We ran DFT-PBE on the (110) facet of Li4C2PN3 (space group Amm2) (4.0 Å thick film) and found that its ionization potential is 4.91 eV.

We ran HSE03 on a neutral O interstitial in cubic SrTiO3 (space group Pm-3m) (40-atom cell) and found that its calculated widest DOS gap near the Fermi level E_F is 2.519 eV, its calculated ε(lowest unoccupied) − ε(highest occupied) is 2.519 eV, its net spin magnetisation per cell is 2 μ_B and its highest spin moment of any atom is 1.246 μ_B. When undoped SrTiO3 (cubic perovskite, Pm-3m) is measured, the band gap is 3.2 eV.

When the (10-10) facet of aluminum nitride (13.5 Å thick film) is calculated with PBE+D3(BJ) (remark: doubtful: it includes the strain energy of another functional's geometry), the specific surface energy is 2.73 J/m^2.

We ran MACE-MPA-0 (machine-learned potential) on the (010) facet of sinoite (disilicon dinitride oxide) (11.0 Å thick film) and found that its specific surface energy is 1.96 J/m^2.

When the (11-20) facet of ScAuSi (space group P-6m2) (6.3 Å thick film) is calculated with PET-OMAD-S (machine-learned potential), the specific surface energy is 1.54 J/m^2.

When the (11-20) facet of ordered Sn0.8Ge0.2Se0.2Te0.8 (space group R3m) (6.6 Å thick film) is calculated with DFT (LDA), the electron affinity χ is 4.45 eV.

When cerussite (lead carbonate) (space group Pnma) is calculated with DFT-PBE, the mean atomic volume is 14.1 A^3/atom. As measured, PbCO3 (Pnma) has a volume of 13.50 Å³/atom (diffraction).

When a sheet of Li2TeO3 (space group C2/c) (2 layers) is calculated with PBE+D3, the electron affinity χ is 2.07 eV.

When a (0001)-cut slab of ReFe3 (thickness ≈ 10 Å, indexed as {0001} in the underlying hexagonal cell) is calculated with DFT-r2SCAN (remark: doubtful), the calculated E_g is 0.00 eV.

When the (100) facet of YSc2InN4 (space group I-4m2) (6.9 Å thick film) is calculated with PW91, the electron affinity χ is 2.61 eV.

When ordered InTe0.5Se0.25S0.25 (space group Pm) is calculated with HSE06+D3(BJ), the calculated E_g is 0.96 eV.

When a 2D form of CdI2-type platinum dioxide (5 ML) is calculated with PBE+D3(BJ), the ionization potential is 6.93 eV.

When a neutral barium vacancy (site 1 of 2) in hexagonal perovskite Ba3CaRu2O9 (periodic cell with 30 atoms) is calculated with DFT-r2SCAN, the mean outward NN displacement Δr around the defect is 0.035 Å and the maximum atomic displacement in the host lattice is 0.202 Å.

We ran PET-OMat-S (machine-learned potential) on a neutral tellurium vacancy (next to 4 Mg) in Mg3MnTe4 (space group P-4m2) (vs. pure elements, 32 atoms/cell) and found that its defect formation enthalpy ΔH_f is 3.60 eV.

We ran AM05 on wurtzite ZnTe (space group P63mc) (remark: doubtful: it includes the strain energy of another functional's geometry) and found that its E_f is -0.39 eV/atom. In the lab, ZnTe (F-43m) shows a formation enthalpy of -119.2 kJ/mol (experimental value from handbooks).

When a neutral Ga vacancy in beta-GaS (space group P63/mmc) (32-atom cell) is calculated with PBE+D3(BJ), the mean outward NN displacement Δr around the defect is -0.019 Å and the maximum atomic displacement in the host lattice is 0.767 Å.

We ran PBE0@PBE on a sheet of InS (space group P63/mmc) (4 layers) and found that its ionization potential is 6.67 eV.

We ran DFT-r2SCAN on IrGe (space group Pnma) and found that its mean atomic volume is 15.7 A^3/atom. In the lab, it shows a volume of 15.37 Å³/atom (diffraction).

When a neutral niobium vacancy in NbWC2 (space group P-6m2) (vs. pure elements, 32 atoms/cell) is calculated with SevenNet-0 (machine-learned potential), the defect formation enthalpy ΔH_f is 3.11 eV.

We ran PBE+D3(BJ) on a 2D form of SnPtS4 (space group P2/m) (3 ML) and found that its ionization potential is 5.96 eV.

We ran SevenNet-l3i5 (machine-learned potential) on a neutral zinc vacancy (site 1 of 3) in CdZn5O6 (space group R3) (vs. pure elements, 24 atoms/cell) and found that its defect formation enthalpy ΔH_f is 5.18 eV.

When Zn2Cd3In3 (space group P1) is calculated with DFT-PBEsol, the lattice parameter a is 4.451 Å, the cell parameter along the b axis is 5.567 Å, the length of lattice vector c is 7.421 Å, the ρ is 7.930 g/cc, the average nearest-neighbor distance is 2.853 Å and the average distance between Zn and its 12 nearest neighbours is 3.131 Å.

We ran DFT-PBE on the (010) facet of PtNiGeSi (space group P21/m) (5.3 Å thick film) and found that its specific surface energy is 1.39 J/m^2.

When La3Sc (space group Imm2) is calculated with PET-OMat-S (machine-learned potential), the min. optical phonon freq. at Γ (imag. as negative) is 46.74 1/cm.